First-principles data

With DFT (LDA), we obtain for monoclinic Zr<sub>3</sub>CN<sub>2</sub> (C2/m) (C2/m ordering, 56% unlike pairs) a DOS near E<sub>F</sub> (about ±0.4 eV) of 0.281 states/eV per atom.
Calculations on monoclinic TaWN<sub>2</sub> (Cm) with r2SCAN+rVV10 yield a DOS near E<sub>F</sub> (about ±0.4 eV) of 0.382 states/eV per atom.
Calculations on monoclinic ordered Sc<sub>2</sub>Se<sub>1.5</sub>Te<sub>1.5</sub> (Pm) with DFT-PBE yield a DOS near E<sub>F</sub> (about ±0.4 eV) of 0.118 states/eV per atom.
With DFT-r2SCAN, we obtain for TaV2WO8 (Cmm2) (on the lattice of TaNb2WO8) a DOS near E<sub>F</sub> (about ±0.4 eV) of 0.271 states/eV per atom, a spin polarisation of the electronic states near the Fermi level of 82.33 % and a largest local magnetic moment (spin contribution) of 1.756 Bohr magnetons.
With DFT-r2SCAN, we obtain for V4AlS8 (F-43m) a DOS near E<sub>F</sub> (about ±0.4 eV) of 0.272 states/eV per atom and a largest local magnetic moment (spin contribution) of 1.277 Bohr magnetons.
Calculations on VMoSSeTe2 (P3m1) (at 0.5 GPa) with PBE+D3(BJ) yield a DOS near E<sub>F</sub> (about ±0.4 eV) of 0.348 states/eV per atom, a spin polarisation of the electronic states near the Fermi level of -23.72 % and a largest local magnetic moment (spin contribution) of 0.687 Bohr magnetons.
Calculations on orthorhombic WMo<sub>2</sub>VS<sub>8</sub> (Pmm2) (biaxially strained by -1.5% in the (100) plane) with DFT-PBE yield a DOS near E<sub>F</sub> (about ±0.4 eV) of 0.243 states/eV per atom.
With DFT-PBE, we obtain for monoclinic Ti<sub>4</sub>Ta<sub>3</sub>VC<sub>8</sub> (C2/m) (+2.4% strain along the [001] axis, no transverse cell relaxation) (remark: doubtful: the average over energy may be far from the value at the Fermi level itself, and can even change the other way) a DOS near E<sub>F</sub> (about ±0.4 eV) of 0.361 states/eV per atom.
With rev-vdW-DF2, we obtain for orthorhombic La<sub>3</sub>FeAl<sub>2</sub>O<sub>9</sub> (Cmmm) (biaxially strained by +3% in the (001) plane) a DOS near E<sub>F</sub> (about ±0.4 eV) of 0.183 states/eV per atom, a spin polarisation of the electronic states near the Fermi level of -35.43 % and a largest local magnetic moment (spin contribution) of 3.105 Bohr magnetons.
With DFT-PBE, we obtain for monoclinic ordered Hf<sub>0.125</sub>Zr<sub>0.75</sub>Ti<sub>0.125</sub>N (P2/m) (ε_[010] = -1.5%, uniaxial) a DOS near E<sub>F</sub> (about ±0.4 eV) of 0.331 states/eV per atom.
Calculations on orthorhombic Ca<sub>2</sub>ZnGe (Fmmm) with WC yield a DOS near E<sub>F</sub> (about ±0.4 eV) of 0.448 states/eV per atom.
With DFT-r2SCAN, we obtain for orthorhombic TaSnW<sub>2</sub>S<sub>8</sub> (Pmm2) a DOS near E<sub>F</sub> (about ±0.4 eV) of 0.199 states/eV per atom.
Calculations on orthorhombic ordered ZnGa<sub>1.75</sub>Al<sub>0.25</sub> (Amm2) with rSCAN yield a DOS near E<sub>F</sub> (about ±0.4 eV) of 0.300 states/eV per atom.
Calculations on Zr4GeAs7 (Pm) with DFT-r2SCAN yield a DOS near E<sub>F</sub> (about ±0.4 eV) of 0.205 states/eV per atom.
With LDA (VWN), we obtain for CdI2-type iron dibromide (P-3m1) a DOS near E<sub>F</sub> (about ±0.4 eV) of 1.030 states/eV per atom and a largest local magnetic moment (spin contribution) of 3.437 Bohr magnetons. As measured, it has an ordered moment of 4.4 μB (CdI2-type, for Fe).
Calculations on PtSn2 (P31m) with DFT-PBE yield a DOS near E<sub>F</sub> (about ±0.4 eV) of 0.474 states/eV per atom.
Calculations on cubic dilanthanum tricarbide (I-43d) with LAK yield a DOS near E<sub>F</sub> (about ±0.4 eV) of 0.588 states/eV per atom.
With DFT-PBE, we obtain for cubic La<sub>4</sub>Sb<sub>3</sub> (I-43d) (-2.4% strain along the [111] axis, no transverse cell relaxation) a DOS near E<sub>F</sub> (about ±0.4 eV) of 0.931 states/eV per atom, an energy difference ΔE with respect to the unstrained lattice of 5.212 meV/atom and a uniaxial normal stress (compression negative) of -2.191 GPa.
Calculations on orthorhombic MnCo<sub>2</sub>NiAl<sub>4</sub> (Cmmm) (Cmmm ordering, 43% unlike pairs) with WC yield a DOS near E<sub>F</sub> (about ±0.4 eV) of 0.533 states/eV per atom, a spin polarisation of the electronic states near the Fermi level of -26.52 % and a largest local magnetic moment (spin contribution) of 1.345 Bohr magnetons.
With DFT-r2SCAN, we obtain for cubic LiV<sub>2</sub>O<sub>4</sub> (Fd-3m) (starting from the Fd-3m phase) a DOS near E<sub>F</sub> (about ±0.4 eV) of 0.346 states/eV per atom, a spin polarisation of the electronic states near the Fermi level of 95.51 % and a largest local magnetic moment (spin contribution) of 1.424 Bohr magnetons.
Calculations on B13C2 (R-3m) (-1.5% biaxial strain in the (10-10) plane) with DFT-r2SCAN yield a DOS near E<sub>F</sub> (about ±0.4 eV) of 0.191 states/eV per atom, an energy difference ΔE with respect to the unstrained lattice of 5.969 meV/atom and a direction-averaged in-plane stress σ<sub>ip</sub> (positive for tension) of -8.487 GPa.
With DFT-PBEsol, we obtain for trigonal TaWS<sub>2</sub>Se<sub>2</sub> (P3m1) ((0001) plane strained biaxially by +1.5%, remaining dimensions unchanged) a DOS near E<sub>F</sub> (about ±0.4 eV) of 0.340 states/eV per atom.
Calculations on tetragonal TaNb<sub>2</sub>Ru<sub>9</sub> (P4/mmm) (ε_[110] = -0.8%, uniaxial) with DFT-PBE yield a DOS near E<sub>F</sub> (about ±0.4 eV) of 1.118 states/eV per atom, an energy difference ΔE with respect to the unstrained lattice of 1.087 meV/atom and a uniaxial normal stress (compression negative) of -2.988 GPa.
With rSCAN, we obtain for hexagonal TaMnFe<sub>4</sub> (P6<sub>3</sub>mc) a DOS near E<sub>F</sub> (about ±0.4 eV) of 0.536 states/eV per atom, a spin polarisation of the electronic states near the Fermi level of 10.36 % and a largest local magnetic moment (spin contribution) of 3.434 Bohr magnetons.